* Th-Co-Ga compound ThCo₂Ga₃ (#191): r²SCAN average volume per atom 16.0 Å³/atom
* calcium magnesium antimonide (CaMg₂Sb₂) (#164): HSE06 average volume per atom 28.4 Å³/atom; vs expt.: volume 28.51 Å³/atom (diffraction)
* Na₂Ca₂TeO₆ (#12): r²SCAN average volume per atom 14.5 Å³/atom
* Er4Pb2C (I4/mmm): r²SCAN average volume per atom 25.4 Å³/atom